DFT results

Task: estimate the r²SCAN+rVV10 result for BF<sub>4</sub>H<sub>5</sub>N<sub>2</sub> (space group C2/c).
Answer: distance between the nearest nitrogen and hydrogen atoms 1.02 angstrom and distance between the nearest boron and fluorine atoms 1.40 angstrom

Task: estimate the DFT (r2SCAN) result for Ag<sub>4</sub>InY<sub>5</sub> (space group P4/mmm).
Answer: distance between the nearest yttrium and silver atoms 3.14 angstrom and distance between the nearest yttrium and indium atoms 3.26 angstrom

Q: What does r²SCAN+rVV10 give for TlAgHgS2 (space group C2/m)?
A: The average Tl Bader charge is 0.58 e, the average Ag Bader charge is 0.35 e, the average Hg Bader charge is 0.50 e and the average S Bader charge is -0.72 e.

Q: What does r²SCAN+rVV10 give for S<sub>4</sub>TaW (space group Cmm2)?
A: The Ta-5d N(E<sub>F</sub>) per eV per Ta atom is 0.77, the W-5d N(E<sub>F</sub>) per eV per W atom is 0.68 and the S-3p N(E<sub>F</sub>) per eV per S atom is 0.11.

Task: estimate the DFT (r2SCAN) result for O<sub>5</sub>Pa<sub>2</sub> (space group C2/c).
Answer: electronic band gap at the r2SCAN level without SOC 3.14 eV

Q: What does DFT (r2SCAN) give for Al<sub>2</sub>Pd (space group Fm-3m)?
A: The avg. Bader vol. (Pd) is 33.8 Å^3 and the avg. Bader vol. (Al) is 8.8 Å^3.

Q: What does r²SCAN with spin–orbit coupling give for BeSe<sub>2</sub>Zn (space group Cm)?
A: The split-off energy Δ<sub>so</sub> is 0.39 eV, the spin-splitting energy ΔE (VB) is 0.00 meV, the VB spin-splitting coefficient α is 0.22 eV Å and the CB spin splitting is 0.00 meV.

Task: estimate the DFT (r2SCAN) result for MoPd<sub>7</sub> (space group I4/mmm).
Answer: distance between the nearest molybdenum and palladium atoms 2.71 angstrom and shortest Pd–Pd bond length 2.71 angstrom

Q: What does r²SCAN+rVV10 give for BaBi<sub>2</sub>K<sub>2</sub>Pb (space group Pmc2<sub>1</sub>)?
A: The K/G is 2.43, the compressional wave velocity is 2.40 km/s, the transverse sound velocity is 1.24 km/s, the mean acoustic wave velocity is 1.39 km/s, the Debye temperature is 121 K and the κ<sub>min</sub> is 0.23 W m-1 K-1.

Q: What does r²SCAN+U give for Ca<sub>2</sub>MnO<sub>3</sub> (space group Immm)?
A: The electron effective mass is 0.49 mₑ.

Task: estimate the r²SCAN+U result for Ca<sub>3</sub>Co<sub>2</sub>O<sub>6</sub> (space group C2/c).
Answer: K<sub>0</sub> 124 GPa
Experiment gives Ca3Co2O6 (R-3c) a bulk modulus of 154 GPa (powder, 295 K, synchrotron XRD in a diamond anvil cell to 32 GPa).

Q: What does DFT (r2SCAN) give for MgO<sub>6</sub>PbPu (space group P-31c)?
A: The avg. Bader vol. (Pb) is 17.1 Å^3, the avg. Bader vol. (Mg) is 4.7 Å^3, the avg. Bader vol. (Pu) is 13.1 Å^3 and the avg. Bader vol. (O) is 14.3 Å^3.